First-principles data

When a neutral Fe vacancy in CaFeSn3 in I4mm (25-atom cell) is calculated with DFT (r2SCAN), the density of states within about 0.4 eV of the Fermi energy is 0.593 states/eV per atom, the spin polarization ratio near the Fermi energy is -37.79 %, the total spin magnetic moment of the cell is 7.457 μB and the largest on-site spin moment is 2.386 μB.

We ran MS-B86bl on a neutral missing lanthanum atom in LaYOs4 in F-43m (48-site supercell) and found that its density of states within about 0.4 eV of the Fermi energy is 1.129 states/eV per atom.

We ran DFT (r2SCAN) on CuAgCdGeS2Se2 in C2 and found that its volume per atom is 22.9 Å³/atom.

When a substitutional gallium impurity at the boron site (5-fold site) in Sr3Rh8B6 in Fmmm (on 1 of 12 sublattice sites) is calculated with hybrid DFT (HSE06), the density of states within about 0.4 eV of the Fermi energy is 0.212 states/eV per atom.

When the (010) surface of CdSn5Se6 in C2/m (18.8 Å film) is calculated with hybrid DFT (HSE06), the electron affinity (EA) is 4.21 eV.

We ran DFT (PBEsol) on a neutral missing scandium atom (4-fold site) in Sc2InN in Cmcm (32-atom supercell, elemental reference states) and found that its formation energy E_f is 3.50 eV.

When the (101) surface of Ti2Co2Pd in P4/mbm (9.3 Å film) is calculated with MS-B86bl, the density of states within about 0.2 eV of the Fermi energy is 0.909 states/eV per atom.

When Mn substituting for Fe in SrLaFeSnO6 in Pc (1 in 4) is calculated with DD-RSH-CAM (remark: not the ground state; doubtful), the calculated largest gap near E_F is 4.214 eV.

When Si substituting for P in Al8PAs7 in R3 (1 in 4) is calculated with GAM (remark: doubtful: the k-mesh, or the interpolation on it, may be too coarse), the total spin magnetic moment of the cell is 0.249 μB and the largest on-site spin moment is 0.027 μB.

When neutral antisite silver on the chromium sublattice in Ag2CrO2 in P-3m1 (35-atom supercell, elemental reference states) is calculated with hybrid DFT (HSE06) (remark: doubtful: it includes the strain energy of another functional's geometry), the formation energy E_f is 7.57 eV.

When a substitutional gold impurity at the silicon site in wadsleyite-type Zn2SiO4 (on 1 of 4 sublattice sites) is calculated with WC, the total spin magnetic moment of the cell is 0.991 μB and the largest on-site spin moment is 0.259 μB.

When the (001) surface of CrCo4 in I4/m (3.4 Å film) is calculated with DFT (PBEsol) (remark: doubtful: the cells may be in different spin or electronic states, so their differences needn't come from the stated change), the vacuum work function is 4.81 eV.

We ran BEEF-vdW on the (11-20) facet of AlBNP in P3m1 (9.5 Å thick film) and found that its electron affinity (EA) is 3.58 eV.

When Si substituting for In (site 3 of 3) in In6AlP7 in C2 (1 in 12) is calculated with PET-OMat-S (machine-learned potential), the ΔE_sub is 0.47 eV.

When the (001) facet of CaCoF4 in I41/a (10.9 Å thick film) is calculated with r2SCAN+rVV10, the surface energy γ is 0.80 J m⁻².

We ran mBEEF on Te substituting for S (site 2 of 8) in MoVSn2S8 in P3m1 (1 in 32) (remark: doubtful: the average over energy may be far from the value at the Fermi level itself, and can even change the other way) and found that its spin polarization ratio near the Fermi energy is 25.32 %.

We ran DFT (r2SCAN) on a substitutional tungsten impurity at the titanium site in TiNb2Pt in P42/mmc (on 1 of 8 sublattice sites) and found that its a-axis lattice constant is 5.126 Å, its cell parameter along the c axis is 5.122 Å, its average of the 14 shortest interatomic distances from the doping site is 2.969 Å and its relative change in volume per atom is -0.149 %.

When the (110) facet of Ta3Pt4 in I4/mmm (7.1 Å thick film) is calculated with hybrid DFT (HSE06), the density of states within about 0.2 eV of the Fermi energy is 0.446 states/eV per atom.

When Mg2VO4 in Fd-3m is calculated with DFT (PBEsol), the net magnetic moment μ is 0.14 μB per atom.

We ran DFT-LDA on the (010) facet of PbCdSnTe3 in Imm2 (9.4 Å thick film) and found that its electron affinity (EA) is 4.56 eV.

When Ba2Cu2Cd2S5 in C2/m is calculated with hybrid DFT (HSE06), the calculated largest gap near E_F is 2.220 eV and the calculated energy separation between the highest filled and lowest empty states is 2.220 eV. In experiments on it, the band gap is 2.21 eV (UV-vis diffuse reflectance).

When ω-Ti is calculated with r2SCAN+D3(BJ)+SOC, the density of states within about 0.4 eV of the Fermi energy is 0.999 states/eV per atom.

When the (110) facet of PdZn5 in Amm2 (4.6 Å thick film) is calculated with DFT (r2SCAN), the surface energy γ is 0.92 J m⁻².

When a substitutional mercury impurity at the gallium site in Cr3GaN in R-3m (on 1 of 7 sublattice sites) is calculated with DFT-LDA, the density of states within about 0.4 eV of the Fermi energy is 1.124 states/eV per atom.

When the (100) facet of Rb4GaI5 in I4 (11.2 Å thick film) is calculated with DFT (r2SCAN), the electron affinity (EA) is 1.49 eV.

We ran hybrid DFT (HSE06) on a substitutional tantalum impurity at the niobium site (site 1 of 2) in TiNb3Mo4 in Pmmm (on 1 of 12 sublattice sites) and found that its ΔE_sub is -0.11 eV.

We ran PET-OMat-S (machine-learned potential) on the (101) facet of Ti3Fe2Al in P4/mmm (5.6 Å thick film) and found that its surface energy γ is 2.14 J m⁻².

We ran optB88-vdW on the (110) facet of Sc4PdAg3 in P4/mmm (11.8 Å thick film) (remark: doubtful: the k-mesh, or the interpolation on it, may be too coarse) and found that its density of states within about 0.2 eV of the Fermi energy is 0.952 states/eV per atom.

When a substitutional gallium impurity at the tin site (3-fold site) in Sn3O4 in P21/c (on 1 of 12 sublattice sites) is calculated with hybrid DFT (HSE06) (remark: doubtful: differences from other cells or methods may come from unequal k-meshes, smearings or other settings), the largest on-site spin moment is 0.087 μB.

When a substitutional titanium impurity at the zirconium site (13-fold site) in Zr6FeSb2 in P-62m (with 5.56% titanium) is calculated with PBEsol+DMFT, the largest long-lived d-shell local moment in the paramagnetic state is 0.423 μB and the highest instantaneous on-site magnetic moment of the d electrons is 1.825 μB.

When the (110) surface of Al2AsBi in I-42d (6.4 Å film) is calculated with rev-vdW-DF2, the vacuum work function is 4.94 eV.

When a neutral S vacancy in MoSTe in P-6m2 (54-atom cell, from the pure elements) is calculated with r2SCAN+rVV10, the formation energy E_f is 3.63 eV.